Compound  Symmetry  System  measured  Theory  Remark  Result
monoclinic Fe3 Ni2  #12  -  Fe0.60Ni0.40 (alloy, Fm-3m): bulk modulus = 129 GPa (paramagnetic-state modulus)  SevenNet-0 (machine-learned potential)  -  bulk elastic modulus 134 GPa
orthorhombic ordered Ge0.125Si0.875  #38  +0.5% uniaxial strain along [001]  -  PBEsol  -  longest Ge–neighbour distance in the first coordination sphere 2.398 Å; strain averaged over the two transverse directions -0.140 %
orthorhombic ordered Cd0.25Zn0.75O  #38  on the lattice of MgZn3O4  -  r2SCAN  -  electron band mass 0.17 m_0
tetragonal N11 Si6 Y3  #100  -  -  PBEsol  -  orientationally averaged effective hole mass (harmonic average) 1.548 m_0
Ta  Fm-3m  -  -  r2SCAN  -  DOS within ~0.2 eV of E_F 1.108 states/eV per atom; mean magnitude of the group velocity on the Fermi surface 5.802 10⁵ m/s
trigonal Mg1 S2 Te2 Zn3  #156  -  -  PBE0  -  theoretical band-gap energy 2.1 eV
Ti2AlC MAX phase  P63/mmc  at 9 GPa  -  PET-OMat-S (machine-learned potential)  without LO-TO splitting  highest optical phonon frequency at Γ 688 1/cm
orthorhombic Pd1 Pt1 Si2  #31  +2% biaxial strain in the (010) plane, other dimensions held  -  TPSS  -  theoretical band-gap energy 0.0 eV
monoclinic Ge6 Si5 Sn1  #6  +1.6% uniaxial strain along [100]  -  PBE  -  elastic strain energy 2.140 meV atom⁻¹; σ (uniaxial, tension positive) 1.938 GPa
tetragonal C2 Hf1 O8 Zr1  #119  at 3 GPa  -  PBEsol  -  electron band mass 1.64 m_0
platinum disulfide  -  sheet  -  PET-MAD-S 1.6 (machine-learned potential)  -  average in-plane Young's modulus Y_2D 72.04 N/m
orthorhombic Al1 B2 N3  #42  at 0.5 GPa  -  rev-vdW-DF2  -  lattice parameter a 2.678 Å; b-axis length 6.650 Å; unit-cell edge length c 14.33 Å; density 2.359 g/cm^3; average nearest-neighbor distance 1.496 Å; shortest center-to-vertex distance in the B coordination polyhedron 1.429 Å
tetragonal Mn1 Si1 Y1  #129  -  -  PBEsol  -  formation enthalpy -0.6 eV atom⁻¹
monoclinic Cr1 O7 Rb3 Si2  #15  -  -  PBE+U  -  formation enthalpy -2.6 eV atom⁻¹
Bi1 Sb1 Te3  -  sheet  -  r2SCAN+rVV10  -  VBM depth below vacuum 5.2 eV
hexagonal Er4 In13 Ni9  #187  -  -  PBE  -  formation enthalpy -0.2 eV atom⁻¹
SiC  P-6m2  +1.2% biaxial strain in the (0001) plane  unstrained SiC (R3m): volume = 10.33 Å³/atom (diffraction)  rev-vdW-DF2  -  average volume per atom 14 A^3/atom
trigonal Au1 Cu1 Sn2  #156  -  -  PBE  -  average volume per atom 21 A^3/atom
tetragonal Cl6 Cs1 Li1 Pb2  #123  -  -  PBE  -  formation enthalpy -1.3 eV atom⁻¹
wurtzite indium phosphide  -  +1.5% uniaxial strain along [0001]  InP (P63mc): hole mass = 0.25 m_e (nanostructure, in the basal plane, magneto-photoluminescence up to 29 T)  PBE  -  orientationally averaged effective hole mass (harmonic average) 0.107 m_0; elastic strain energy 1.826 meV atom⁻¹; σ (uniaxial, tension positive) 1.571 GPa
zinc telluride  -  -  volume = 28.22 Å³/atom (diffraction)  PBE  -  average volume per atom 29 A^3/atom
trigonal ordered Ga0.5Al0.5N  #156  -  -  GW (G0W0 from PBE)  -  theoretical band-gap energy 4.3 eV
ZnS  P3m1  -2.4% biaxial strain in the (0001) plane  -  PET-OMat-S (machine-learned potential)  -  elastic strain energy 11.16 meV atom⁻¹; average in-plane stress (tensile positive) -3.791 GPa
tetragonal Lu2CH2  #119  -  -  PBEsol  without LO-TO splitting  highest optical phonon frequency at Γ 1649 1/cm
As2 Bi2 S3 Se1 Te2  -  sheet  -  HSE06  -  theoretical band-gap energy 1.3 eV
hexagonal Se4 V1 W1  #187  on the lattice of TaWSe4  -  PBE  -  DOS within ~0.2 eV of E_F 0.181 states/eV per atom; spin polarization P close to the Fermi level -43.25 %; maximum spin magnetic moment on a single atom 1.246 Bohr magnetons
trigonal C2 Mo1 Si1  #156  +1.6% biaxial strain in the (0001) plane  -  PBE  -  strain along the (0001) plane normal -0.854 %
tetragonal Ni1 Ru1 Si4  #123  -  -  PBEsol  -  DOS within ~0.2 eV of E_F 0.353 states/eV per atom
body-centered cubic lanthanum  -  -  -  PW91  doubtful: it includes the strain energy of another functional's geometry  E − E_hcp 101.9 meV atom⁻¹
rhombohedral Co2 O6 Pb1 Ti1  #146  -  -  PBEsol  -  DOS within ~0.2 eV of E_F 0.767 states/eV per atom; maximum spin magnetic moment on a single atom 2.328 Bohr magnetons
hexagonal ordered W0.5Mo0.5S2  #187  +1.5% biaxial strain in the (0001) plane, other dimensions held  -  LDA  -  orientationally averaged effective hole mass (harmonic average) 0.629 m_0
monoclinic Al1 As1 In7 N7  #6  -  -  PET-OMat-S (machine-learned potential)  -  formation enthalpy 0.0 eV atom⁻¹